Calculated properties

DFT (r2SCAN) run on C15 CaPt2 in Fd-3m finished: reflectance at 450 nm = 52 %, reflectance at 550 nm = 59 %, reflectance at 633 nm = 59 %, reflectance at 650 nm = 61 %
r2SCAN+rVV10 run on Ga₅AuTe₈ in C2 finished: electron effective mass m* = 0.18 m0
r2SCAN+rVV10 shifted to the HSE06 gap run on C₁₀H₇BrN₂O₂ in P1̄ finished: long-wavelength index of refraction = 2.07, electronic dielectric constant = 4.27, refractive index at 589 nm = 2.53, Δn(λ → ∞) = 1.124, birefringence at 589 nm = 2.061, direct absorption onset at α = 1 μm⁻¹ = 2.34 eV
r2SCAN+U run on FeMgPb₂O₆ in R3 finished: per-atom electron population of the occupied O(2p) states = 5.0, occupied O 2p band center relative to the Fermi level = -3.42 eV
DFT (r2SCAN) run on CuPdTiZr in P4mm finished: average partial charge on zirconium by Bader partitioning = 0.64 e, average partial charge on titanium by Bader partitioning = 0.99 e, average partial charge on palladium by Bader partitioning = -1.07 e, average partial charge on copper by Bader partitioning = -0.56 e
DFT (r2SCAN) run on AlNi₂Er₂ in Immm finished: bulk elastic modulus = 102 GPa
DFT (r2SCAN) run on Pt₃PdCa₂ in R3̄m finished: shear modulus of elasticity = 58.7 GPa, Young's modulus of elasticity = 154 GPa, transverse contraction ratio = 0.31, mass density = 11.4 g/cm^3, incompressibility K = 137 GPa, universal anisotropy factor AU = 0.29
DFT (r2SCAN) run on WTa₂Zr in P4/mmm finished: bulk resistivity times mean free path along the axis where the product is largest = 11.2 ×10⁻¹⁶ Ω m²
r2SCAN+U shifted to the HSE06 gap run on KFeSe₂O₈ in C2/m finished: long-wavelength index of refraction = 1.75, electronic dielectric constant = 3.07, refractive index at 589 nm = 1.79, Δn(λ → ∞) = 0.013, birefringence at 589 nm = 0.008, Abbe value = 25
r2SCAN+U shifted to the HSE06 gap run on FeTlF₃ in Cmmm finished: long-wavelength index of refraction = 1.82, electronic dielectric constant = 3.32, refractive index at 589 nm = 1.86, Δn(λ → ∞) = 0.014, birefringence at 589 nm = 0.015, Abbe value = 32
r2SCAN+rVV10 run on Ba2AuGaP in P21/m finished: reflectance at 450 nm = 40 %, reflectance at 550 nm = 32 %, reflectance at 633 nm = 29 %, reflectance at 650 nm = 31 %
DFT (r2SCAN) run on NaZn13-type Co₁₃La (remark: elastically unstable) finished: mass density = 8.52 g/cm^3
DFT (r2SCAN) run on InScLa₂ in P4/mmm finished: imaginary part of the interband dielectric function at 0.5 eV = 71, imaginary part of the interband dielectric function at 0.75 eV = 48, imaginary part of the interband dielectric function at 1 eV = 36, imaginary part of the interband dielectric function at 1.25 eV = 45, imaginary part of the interband dielectric function at 1.5 eV = 34, imaginary part of the interband dielectric function at 2 eV = 18
DFT (r2SCAN) run on Zr2MoPd in P4/mmm finished: elastic constant C11 = 246 GPa, elastic constant C12 = 116 GPa, elastic constant C13 = 101 GPa, elastic constant C33 = 230 GPa, elastic constant C44 = 34.6 GPa, elastic constant C66 = 36.6 GPa
DFT (r2SCAN) run on AlCuHf₂ in Amm2 finished: unscreened free-carrier plasma energy ħω_p = 4.15 eV, smallest principal value of unscreened ħω_p = 3.17 eV, lowest plasmon frequency = 16.43 eV, localized surface plasmon resonance quality factor −ε1/ε2 at 633 nm = 0.09, percentage of solar radiation absorbed by an opaque slab = 45 %, T_lum (film thickness 10 nm) = 36 %
DFT (r2SCAN) run on ScHfMn4 in F-43m finished: cell volume per atom = 16.0 Å^3/atom
DFT (r2SCAN) run on LaInO3 in Imma finished: nearest-neighbour In–O distance = 2.14 Å, nearest-neighbour La–O distance = 2.34 Å
r2SCAN+U run on Ba3Ti3O8 in P-1 finished: cell volume per atom = 14.2 Å^3/atom
r2SCAN+rVV10 run on C₁₆H₃₀Al₂N₂O₂ in P1̄ finished: energy above hull (E_hull) = 193 meV/atom, cohesive energy per atom = 4.42 eV atom⁻¹, mass density = 1.27 g/cm^3
r2SCAN+rVV10 run on LaRbSe₂ in P6₃/mmc finished: cell volume per atom = 33.6 Å^3/atom; vs lab value: LaRbSe2 (R-3m): volume 33.60 Å³/atom (153 K, diffraction)
DFT (r2SCAN) run on Mg2Ir5CuB2 in P4/mbm finished: CIELAB lightness L* = 74, CIELAB a* = 3, CIELAB b* = 1, C* = 4
r2SCAN+rVV10 run on SnNa₈Sb₄ in Fd3̄m finished: ΔEf = -0.51 eV atom⁻¹
hybrid DFT (HSE06) run on C6H16Cl2N2Pd in Cc finished: calculated band-gap energy = 4.09 eV
r2SCAN+U run on Rb3Ce(BO3)2 in P-3m1 finished: effective mass of electrons in the (001) plane = 0.67 m0, conduction-band effective mass along c = 0.44 m0